First-principles data

- GeBi2Te4 (space group R-3m), Sb substituting for Te (3-fold site), 1 in 16: LDA (remark: doubtful: it includes the strain energy of another functional's geometry) energy of substitution 0.60 eV
- GaIn$_{3}$P$_{2}$As$_{2}$ (010) surface (space group Cm, No. 8), 10.4 Å film: MS2 calculated bandgap energy 1.05 eV
- AlCoFeV (110) surface (space group F$\bar{4}$3m, No. 216), 5.9 Å film: LDA work function φ 4.98 eV
- γ-brass Zn$_{11}$Co$_{2}$, neutral Co monovacancy, 26-atom cell: GGA-PBEsol DOS within ~0.4 eV of E$_{F}$ 0.336 states/eV per atom
- Al$_{5}$Ag$_{2}$ (space group R$\bar{3}$m, No. 166): SevenNet-0 (machine-learned potential) cell volume per atom 16.9 Å3/atom
- WS$_{2}$ (space group P6$_{3}$/mmc, No. 194), sheet, 2 layers: PBE0@PBE EA 3.31 eV [measured: WS2 (R3m): electron affinity 3.62 eV (film, 1 layer, inverse photoemission with UPS)]
- α-Bi$_{2}$Se$_{3}$, sheet, 2 layers: HSE06@PBE EA 4.91 eV
- Zr6FeS2 (space group P-62m): LDA cell volume per atom 17.2 Å3/atom
- Al$_{5}$GaAs$_{6}$ (100) surface (space group C2/m, No. 12), 6.7 Å film: GGA-PBE nearest-neighbor distance averaged over all atoms 2.575 Å, slab thickness between the outermost nuclei 5.064 Å, shortest interatomic distance d$_{min}$ 2.498 Å
- Al$_{4}$CuRu (11$\bar{2}$0) surface (space group R$\bar{3}$m, No. 166), 4.1 Å film: GGA-PBE nearest-neighbor distance averaged over all atoms 2.463 Å, slab thickness between the outermost nuclei 2.182 Å, shortest interatomic distance d$_{min}$ 2.422 Å
- FeB-type TiSi (space group Pnma, No. 62), neutral Si monovacancy, 32-atom cell: LDA DOS within ~0.4 eV of E$_{F}$ 0.573 states/eV per atom
- NbTa$_{2}$Si$_{6}$ (space group C222, No. 21): GGA-PBE lowest optical phonon frequency at Γ (imaginary shown as negative) 111.7 cm⁻¹
- B20 CoGe (space group P2$_{1}$3, No. 198): GGA-PBEsol calculated E$_{LUMO}$ − E$_{HOMO}$ 0.000 eV
- Lu (11$\bar{2}$0) surface (space group P6$_{3}$/mmc, No. 194), 8.6 Å film: r²SCAN surface energy 1.23 J/m²
- Bi$_{3}$Sr$_{2}$Rb$_{5}$ (100) surface (space group I4/mmm, No. 139), 11.7 Å film: GGA-PBEsol nearest-neighbor distance averaged over all atoms 3.549 Å, slab thickness between the outermost nuclei 9.805 Å, shortest interatomic distance d$_{min}$ 3.295 Å
- Ga3PBi2 (space group Imm2), (100) surface, 8.5 Å film: GGA-PBE EA 3.80 eV
- CuNi$_{3}$ (100) surface (space group I4/mmm, No. 139), 7.1 Å film: MEAM (force field) surface energy 1.74 J/m²
- strontiofluorite (SrF$_{2}$), (311) slab, 5.3 Å film: r2SCAN+D3(BJ)-ATM EA 0.91 eV
- Cd$_{4}$SeS$_{3}$ (space group P$\bar{4}$3m, No. 215): GGA-PBE cell volume per atom 27.0 Å3/atom
- Al$_{6}$Ni$_{3}$CoRu$_{2}$ (010) surface (space group Cmmm, No. 65), 6.2 Å film: GGA-PBEsol DOS within ~0.2 eV of E$_{F}$ 0.530 states/eV per atom
- GaAl$_{2}$InO$_{6}$ (space group R3, No. 146), neutral Ga monovacancy, 40-atom cell: r²SCAN average outward breathing displacement of the defect's nearest neighbours 0.178 Å, maximum host-atom displacement 0.275 Å
- SnGeSi (010) surface (space group Cm, No. 8), 8.3 Å film, hydrogen-capped: GGA-PBEsol EA 3.44 eV
- vacancy-ordered double perovskite SnCs$_{2}$I$_{6}$ (111) surface, 7.0 Å film: GGA-PBEsol VBM depth below vacuum 5.80 eV [measured: SnCs2I6 (Fm-3m): ionisation energy 5.92 eV (approximate value, X-ray photoelectron spectroscopy)]
- α-cristobalite-like CO$_{2}$ (100) surface (space group P4$_{1}$2$_{1}$2, No. 92), 4.1 Å film: HSE06@PBE VBM depth below vacuum 9.46 eV